Within PBEsol, indium gallium antimonide (In2GaSb3) [P3m1] is found to have a volume of 32.6 Å³/atom.
MnP-type FeAs [Pnma] was studied in MACE-MPA-0 (machine-learned potential), where its volume equals 13.2 Å³/atom. Experiment gives FeAs (Pnma) a volume of 13.81 Å³/atom (diffraction).
Within rev-vdW-DF2, niobium molybdenum selenide (NbMoSe4) [Cm] (under uniaxial strain of -0.75% in the [100] direction) is found to have a volume of 20.7 Å³/atom.
Within PBEsol, the Ti-Pd-Zn compound Ti2PdZn [P4/mmm] is found to have a volume of 15.1 Å³/atom.
ordered Ta0.5Nb0.5W [P2/m] was studied in PBEsol, where its volume equals 16.5 Å³/atom.
Within PBE+D3(BJ), tin platinum selenide (Sn2Pt3Se10) [P-3m1] is found to have a volume of 22.0 Å³/atom.
Within PBEsol, As1 La2 N1 [P3m1] is found to have a volume of 28.3 Å³/atom.
scandium magnesium oxide (Sc2MgO4) [R3m] was studied in PBEsol, where its volume equals 12.1 Å³/atom.
CdO [Fm-3m] was studied in r2SCAN+D3(BJ), where its volume equals 12.9 Å³/atom. Measurements on CdO (Fm-3m) find a volume of 12.94 Å³/atom (diffraction).
the Pt-Pd-Au compound PtPdAu2 [P2/m] (under uniaxial strain of +0.5% in the [001] direction) was studied in PBE, where its volume equals 16.6 Å³/atom.
the Rb-Ga compound RbGa3 [I-4m2] (-2.4% equibiaxial strain in (100)) was studied in SevenNet-0+D3(BJ) (machine-learned potential), where its volume equals 24.4 Å³/atom.
the Co-Pt compound CoPt [Pm-3m] was studied in WC, where its volume equals 13.2 Å³/atom. As measured, CoPt (P4/mmm) has a volume of 13.34 Å³/atom (diffraction).